First-principles data

compound  symmetry  case  theory  remark  result  experiment
AgAlTe2 (silver aluminum ditelluride)  R-3m  neutral Li interstitial defect, periodic cell with 28 atoms  GGA-PBEsol  doubtful  DOS near E_F (about ±0.4 eV) 0.248 states/eV per atom  -
fluorite-type cobalt disilicide  -  -  MACE-MPA-0 (machine-learned potential)  -  V/N 13.0 Å3/atom  volume = 12.87 Å³/atom (diffraction)
BiSc3Se2Te4  Pm  -  SevenNet-0 (machine-learned potential)  -  Hill shear modulus 5.81 GPa; modulus of elasticity (Hill average) 14.24 GPa; highest zone-center phonon frequency of the computed cell 214.3 cm⁻¹  -
Ni2MnIn  Fm-3m  (110) surface, 4.3 Å film  GGA-PBE  -  average nearest-neighbor distance 2.508 Å; film thickness measured between the outermost atomic centers 2.820 Å; minimum interatomic distance 2.451 Å  -
C49 zirconium disilicide (001) surface  -  film thickness 7.3 Å  GGA-PBEsol  -  γ_surf 1.75 J/m2  -
CoCuAl  I4mm  (100) surface, 4.3 Å film  GGA-PBE  -  γ_surf 2.13 J/m2  -
Ga3AlN4  P3m1  neutral Al antisite on the Ga site (site 3 of 3), 32-site supercell, all Δμ = 0 relative to the elemental phases  SevenNet-l3i5 (machine-learned potential)  -  formation energy -1.90 eV  -
zincblende boron monoarsenide  -  -  PET-OMAD-S (machine-learned potential)  -  formation energy per atom -0.02 eV/atom  -
AlCu (10-10) surface  R-3m  film thickness 6.3 Å  AM05  doubtful: it includes the strain energy of another functional's geometry  γ_surf 1.38 J/m2  -
VAg3 (111) surface  Pm-3m  film thickness 9.5 Å  LDA (VWN)  -  net magnetic moment μ 0.85 Bohr magnetons per atom  -
W2GeSi3 (110) surface  P4mm  film thickness 4.6 Å  GGA-PBE  -  γ_surf 2.00 J/m2  -
Al5GaSe6  -  nanosheet  MACE-MPA-0+D3(BJ) (machine-learned potential)  -  formation energy per atom -0.62 eV/atom  -